DFT results

compound  space group  system  method  remark  result  lab value
AlIn7N8  Pm  -  GFN1-xTB (tight binding)  -  bulk modulus K 79 GPa  -
Al2ScGaO6  Pmma  Pmma configuration, 33% heteroatomic pairs  MACE-MPA-0 (machine-learned potential)  -  energy relative to the Imm2 ordering -13.06 meV per atom  -
MgCdSTe  R3m  +1% equibiaxial strain in (10-10)  DFT-PBE  -  length of lattice vector a 4.330 angstrom; lattice parameter c 21.78 angstrom; calculated density 4.135 g/cc; ⟨dNN⟩ 2.632 angstrom; d_min(S–first shell) 2.574 angstrom; distance from S to its farthest first-shell neighbor 2.591 angstrom  -
Rh2CuSe4  Fd-3m  +1.6% equibiaxial strain in (001), other strain components zero  DFT-PBEsol  -  mean density of states in a window of roughly ±0.4 eV centred on EF 0.458 states/eV per atom; energy relative to the unstrained structure 6.640 meV per atom; mean in-plane normal stress in the tension-positive convention 3.401 GPa  -
Pt2Ti2GeSi  P-4m2  -  B3LYP  -  calculated band gap 2.07 eV  -
GaScSe2Te  R3m  -  PBE+D3(BJ)  -  N(EF) 0.326 states/eV per atom  -
NbVSiGe  Pmm2  at 10 GPa  DFT-PBEsol  -  mean density of states in a window of roughly ±0.2 eV centred on EF 0.457 states/eV per atom  -
lacunar spinel AlMo4S8  F-43m  under an applied pressure of 1.5 GPa  DFT-PBEsol  -  cell volume per atom 17.1 Å^3/atom  AlMo4S8 (F-43m) at ambient pressure: volume 17.65 Å³/atom (diffraction)
ZrAl3-type TlPd3  -  -  DFT-PBEsol  -  cell volume per atom 16.1 Å^3/atom  -
zincblende SnC  F-43m  -  HSE06@PBE  -  calculated smallest direct gap 1.549 eV  -
GaZn5  P-6m2  [1-100] axis strained by -4.5%, remaining dimensions unchanged  WC  -  calculated band gap 0.00 eV  -
Zr2Si3C3Sn2  R3m  -  TPSS  -  mean density of states in a window of roughly ±0.2 eV centred on EF 0.422 states/eV per atom  -
MgSiAs2  Pna21  -  PET-OMAD-S (machine-learned potential)  -  bulk modulus K 59 GPa  -
SnPbO3  Amm2  +2.25% equibiaxial strain in (010)  DFT-PBE  -  energy relative to the unstrained structure 9.206 meV per atom; mean in-plane normal stress in the tension-positive convention 4.566 GPa  -
cubic TaBiBa2O6  -  -  DFT-PBEsol  -  ΔE (vs. R-3 phase) 17.46 meV per atom  -
Zn3CdMg2O6  P3m1  -  DFT-PBE  -  electron band mass 0.21 m₀  -
LiBiZrTiO6  Cm  -  MACE-MPA-0 (machine-learned potential)  without LO-TO splitting  highest phonon wavenumber at q = 0 (without LO–TO splitting) 824 cm-1  -
CoY3O6  Cmc21  -  PBE+U  -  maximum local spin moment 2.980 μ_B  -
CsCl-type RuSi  -  -  DFT-PBEsol  without LO-TO splitting  highest phonon wavenumber at q = 0 (without LO–TO splitting) 237 cm-1  -
TaNbCo4  P-3m1  -  MACE-MPA-0 (machine-learned potential)  -  cell volume per atom 12.8 Å^3/atom  -
CuAu3I4  R-3m  -  PET-OMat-S (machine-learned potential)  without LO-TO splitting  highest phonon wavenumber at q = 0 (without LO–TO splitting) 114 cm-1  -
AlTlNbAs2  P-4m2  -  PET-OMat-S (machine-learned potential)  -  elastic stiffness coefficient c11 42.51 GPa; elastic stiffness coefficient c12 55.47 GPa; elastic stiffness coefficient c13 18.20 GPa; elastic stiffness coefficient c33 52.26 GPa; elastic stiffness coefficient c44 -2.22 GPa  -
WHfO5  I4mm  under an applied pressure of 8 GPa  DFT-PBEsol  -  calculated band gap 1.63 eV  -
Mn2IrFe  Fm-3m  uniaxially strained by +0.5% along [001]  MS2  -  net magnetization 1.76 μB/atom  -